SOGGA11 gives InGa$_2$AlP$_4$ [P-42m] an elastic constant C33 of 116.4 GPa, an elastic constant C44 of 45.19 GPa, a Poisson's ratio (Hill average) of 0.307, a Vickers hardness (empirical estimate) of 5.376 GPa, a longitudinal speed of sound in a polycrystal of 5.745 km/s and a transverse speed of sound in a polycrystal of 3.032 km/s. r²SCAN gives GeSiO$_4$ [Cmmm] (at the lattice parameters of SnSiO$_4$) a bulk modulus of 122 GPa. r2SCAN+D3(BJ) gives C$_{14}$H$_{10}$N$_4$S$_4$ [C2/m] (uniaxial strain ε = -3.6% along [001]) a longest distance from H to its first shell of neighbours of 1.082 Å and a mean transverse strain of 0.829 %. PBEsol predicts that CuCd$_2$AlTe$_4$ [I-42m] has an elastic Debye temperature of 194.6 K. PBEsol predicts that KH3NBr [P21] has a density of 1.861 g/cm³, a mean distance to the nearest neighbour of 1.582 Å, a lattice constant a of 4.856 Å, a lattice constant b of 7.152 Å, a lattice constant c of 7.047 Å and a β of the conventional cell of 97.48 °. r2SCAN+D3(BJ) gives GeCl$_3$ [R-3] (P = 4 GPa) an onset of strong absorption (10 per μm) of 4.102 eV, a reflectance at 589 nm of 11.38 %, a refractive index at 589 nm of 2.018, an extinction coefficient at 589 nm of 0.000, a refractive index at 193 nm of 2.008 and an extinction coefficient at 193 nm of 0.903. PET-OMat-S (machine-learned potential) gives Ba$_3$RhC$_3$N$_3$ [P6$_3$/m] (uniaxial strain ε = +0.8% along [11-20]) an energy relative to the unstrained cell of 0.294 meV/atom and a uniaxial stress, positive in tension of 0.553 GPa. r²SCAN predicts that UAsSe [P4/nmm] has a magnetic moment of 0.9 μB/atom. As measured, it has a saturation moment per atom of 0.43 μB (4.2 K, spontaneous moment from easy-axis magnetisation). r²SCAN gives TiCo$_2$Sn [P4/mmm] ((001) plane strained biaxially by -0.5%) a lowest optical phonon at the zone centre (negative if imaginary) of 136.3 cm⁻¹. BEEF-vdW predicts that ZrMnGe [I4/mmm] (uniaxial strain ε = +2.25% along [001]) has a magnetic moment of 0.7 μB/atom. HSE06 predicts that MgCd2HgTe4 [P3m1] (P3m1 order with 20% unlike pairs) (remark: doubtful: two programs disagree under PBEsol) has a calculated band gap of 1.2 eV. HISS gives Ca2Sc3O6 [C2/m] a density of states within about 0.4 eV of the Fermi level of 0.214 states/eV per atom. HSE06 predicts that LaRu12 [I4/mmm] has a calculated band gap of 0.0 eV. r²SCAN gives Cd4ZnS5 [I-4m2] (remark: doubtful) an extinction coefficient at 589 nm of 0.273. rVV10 predicts that C$_4$Cl$_4$S$_3$ [P-1] has an electron effective mass of 1.83 m_e. r²SCAN predicts that Hg6S2SeTe3 [C2/m] (remark: doubtful) has a formation energy of 0.0 eV/atom. PET-OMat-S (machine-learned potential) gives NiCo2Cu2Al [Imm2] (remark: without LO-TO splitting) a highest zone-center phonon of 337 cm-1. r2SCAN+D3(BJ) gives C$_6$H$_4$Br$_2$O$_2$Se [Pc] a shortest distance from O to its first shell of neighbours of 1.354 Å and a longest distance from O to its first shell of neighbours of 1.445 Å. GW (G0W0 from PBEsol) predicts that C11b Cr$_2$Al [I4/mmm] (P = 6 GPa) has a calculated band gap of 0.0 eV. GFN1-xTB (tight binding) gives B$_2$PAs [I-42d] (uniaxial strain ε = +1.6% along [001]) an electron effective mass of 0.40 m_e. PBEsol gives NbNi [Pmma] (uniaxial strain ε = -1.2% along [001]) a volume of 14 Å³/atom. HSE06 predicts that SnAsSe$_2$ [P2$_1$/m] (at the lattice parameters of SnSbSe$_2$) has a density of states within about 0.2 eV of the Fermi level of 0.177 states/eV per atom. MACE-MPA-0 (machine-learned potential) predicts that NaMgBiI$_6$ [P312] has a bulk modulus of 12 GPa. PBEsol+DMFT predicts that Cr4N3 [I4/mmm] has a largest lasting moment of a d shell in the paramagnet of 3.047 μB and a largest instantaneous moment of a d shell of 3.315 μB. GW (G0W0 from HSE06) gives K$_2$PtC$_6$N$_6$ [P-31m] a calculated band gap of 9.8 eV. LDA predicts that WV$_2$O$_6$ [C2] (spin-polarized, FM) has a calculated band gap of 0.0 eV. SevenNet-0 (machine-learned potential) gives BaCu3Si [P4/nmm] an elastic constant C44 of 20.67 GPa, a Poisson's ratio (Hill average) of 0.340, a longitudinal speed of sound in a polycrystal of 3.607 km/s, a transverse speed of sound in a polycrystal of 1.778 km/s and an elastic Debye temperature of 221.3 K. r²SCAN predicts that Ba$_4$PBiS [I4mm] (P = 1 GPa) has a lattice constant a of 5.663 Å, a lattice constant c of 17.60 Å, a density of 4.832 g/cm³, a mean distance to the nearest neighbour of 3.078 Å and a mean distance from the Ba site to its 2 nearest neighbours of 3.057 Å. PET-OMat-S+D3(BJ) (machine-learned potential) predicts that Au$_2$SiSe$_3$ [Cc] has a bulk modulus of 36 GPa. HSE06 predicts that K3OsS4 [I4/mmm] (on the lattice of Rb3OsS4) has a magnetic moment of 0.1 μB/atom. PBEsol predicts that V$_3$WCo$_2$Ge$_3$ [Amm2] has a density of states within about 0.2 eV of the Fermi level of 0.903 states/eV per atom. rVV10 predicts that C8H7BrO2 [P-1] (+2% biaxial strain in the (001) plane, other dimensions held) has an electron effective mass of 6.45 m_e.